Simulation summary

Ca₂N₂Br in C2/c; PET-MAD-S 1.6 (machine-learned potential) (remark: without LO-TO splitting); highest zone-center phonon frequency 1291 cm⁻¹
Ta₃Zr₃VBi₂ in P6̄2m; r²SCAN+SOC; density of states within about 0.2 eV of the Fermi level 0.881 states/eV per atom
ZnGa₅ in Cmmm; SevenNet-0 (machine-learned potential) (remark: doubtful: it relaxed to a cell whose proportions differ from the given one's by over 8%; without LO-TO splitting); highest zone-center phonon frequency 114 cm⁻¹
C₆Br₂N₄S₂ in P2₁/c, at 6 GPa; r²SCAN+SOC; mean electron effective mass 1.33 electron masses
HfTiNi₂Cu₂In₂ in I4̄; MACE-MPA-0 (machine-learned potential); volume 16.1 Å³ per atom
Ti₂CoAl₂ in R3m; PBEsol; volume 14.9 Å³ per atom
ScRh₅Sb in P4/mmm, on the lattice of ScPd5Sb; MS-PBEl; density of states within about 0.2 eV of the Fermi level 0.922 states/eV per atom
Cs₂H₂SSe in P1̄, at 1.5 GPa; HSE06; calculated band gap 3.95 eV
Yb2AgAuIn4 in Amm2, -3% uniaxial strain along [010]; r2SCAN; longest distance from Ag to its first shell of neighbours 3.219 Å; mean transverse strain 1.283 %
Ge₅Se₃Te₂ in C2/m, at 1.5 GPa; HSE06; calculated band gap 0.38 eV
Hf₂ZrTaO₈ in Pmm2; PBEsol; density 5.184 g/cm³; mean distance to the nearest neighbour 1.960 Å; lattice constant a 3.989 Å; lattice constant b 6.332 Å; lattice constant c 9.602 Å; mean distance from the Ta site to its 5 nearest neighbours 1.973 Å
Mg3SiS2F6 in P-3m1; MS0; hole mass (harmonic mean over directions) 1.037 m_e
BaVO₂H in P4/mmm; PBEsol; density of states within about 0.2 eV of the Fermi level 0.391 states/eV per atom; spin polarisation near the Fermi level 59.19 %; shear modulus (Hill average) 83.42 GPa; Young's modulus (Hill average) 205.9 GPa; elastic constant C11 269.1 GPa; elastic constant C12 104.8 GPa
C6H8N8O8 in C2/m, at 4.5 GPa; DD-PBE0; calculated band gap 2.12 eV
Rh₂Au₄In₇Sn in Pm; r2SCAN; density 10.28 g/cm³; mean distance to the nearest neighbour 2.739 Å; lattice constant a 7.420 Å; lattice constant b 4.243 Å; lattice constant c 10.14 Å; β of the conventional cell 104.0 °
SiGe₃ in P4̄m2; mBEEF; formation energy 0.01 eV per atom
CoPt₄Fe₃ in I4/mmm; PBEsol (remark: not the ground state; doubtful); density of states within about 0.4 eV of the Fermi level 0.809 states/eV per atom; spin polarisation near the Fermi level -36.31 %; largest spin moment on one atom 3.002 μB
C₇H₉NO₂S in P1, at 2 GPa; r²SCAN+D3(BJ) (remark: without LO-TO splitting); highest zone-center phonon frequency 3525 cm⁻¹
CH₃Cl in P2₁/c; SOGGA11 (remark: doubtful); hole mass (harmonic mean over directions) 4.349 m_e
V₄ZrC₄ in I4/m; N12; volume 10.3 Å³ per atom
IrCuN₄ in Cmmm; SevenNet-l3i5 (machine-learned potential); lowest optical phonon at the zone centre (negative if imaginary) 102.1 cm⁻¹
carbon dioxide-III; r²SCAN+rVV10; volume 13.0 Å³ per atom [lab value: CO2 (Pa-3): volume = 14.82 Å³/atom (150 K, diffraction)]
Mg₂RhAl₃ in R3̄m, at 15 GPa; MVS; density of states within about 0.2 eV of the Fermi level 0.272 states/eV per atom
C₁₂H₁₂N₂Te₂ in P1̄, at 4 GPa; r²SCAN+rVV10; mean electron effective mass 0.75 electron masses